Computed values

At the GGA-PBE level, H3 Mn1 Na1 [#221] (ε_biax = +0.75% in the (111) plane) (remark: not the ground state) shows a highest spin magnetic moment among all atomic sites of 3.696 μB.
At the GGA-PBE level, RhPt [R-3m] (-3% biaxial strain in the (10-10) plane) shows a D(E) averaged from about 0.2 eV below to about 0.2 eV above E_F of 1.649 states/eV per atom, a mean Fermi velocity ⟨v_F⟩ of 4.256 10⁵ m/s, a strain energy per atom of 35.31 meV atom⁻¹ and an average in-plane stress (σ_xx + σ_yy)/2 (tensile > 0) of -13.36 GPa.
At the RPBE+D3 level, Cu1 Ga1 I4 [#10] (remark: doubtful: it includes the strain energy of another functional's geometry) shows an E_form of -0.45 eV/atom.
According to DFT-LDA, Se2 Sn5 Te3 [#166] (under uniaxial strain of -2.4% in the [0001] direction) has an atomic volume of 28.7 Å3/atom.
At the GGA-PBEsol level, C1 Ge1 Si2 [#8] (at a pressure of 8 GPa) shows an atomic volume of 14.1 Å3/atom.
According to DFT-LDA, Br2 La1 Zr1 [#160] (ε_biax = +0.5% in the (0001) plane) (remark: doubtful: the average over energy may be far from the value at the Fermi level itself, and can even change the other way) has a D(E) averaged from about 0.2 eV below to about 0.2 eV above E_F of 1.125 states/eV per atom.
According to r²SCAN, an ultrathin sheet of C2 Sb1 V1 (under an in-plane biaxial strain of +1.2%) (remark: doubtful) has an electron affinity (EA) of 5.34 eV.
According to rev-vdW-DF2, Mo1 S3 Se1 Sn1 [#156] (remark: doubtful) has a D(E) averaged from about 0.2 eV below to about 0.2 eV above E_F of 0.200 states/eV per atom.
According to r²SCAN, MgZnO2 [P4/mmm] has a calculated minimum direct band gap of 3.582 eV. When MgZnO2 (alloy, P63mc) is measured, the band gap is 4.5 eV (film).
At the GGA-PBE level, P6 Ta5 [#193] (under uniaxial strain of +2% in the [11-20] direction) shows an a-axis lattice constant of 6.058 Å, a unit-cell edge length c of 11.70 Å, a mass per unit volume of 9.629 g/cc, a ⟨d_NN⟩ of 2.511 Å, a shortest Ta–X distance (X in the first shell) of 2.508 Å and a distance from Ta to its farthest first-shell neighbor of 2.603 Å.
According to PBE+D4, Al5 As6 Ga1 [#25] (ε_biax = +1.5% in the (001) plane) has a hole effective mass (harmonic mean over directions) of 0.185 m0.
According to GGA-PBEsol, Cd1 Mn1 Te2 [#160] (at a pressure of 1.5 GPa) has a mass per unit volume of 5.620 g/cc, a ⟨d_NN⟩ of 2.694 Å and a minimum pair distance r_min around Cd sites of 2.776 Å.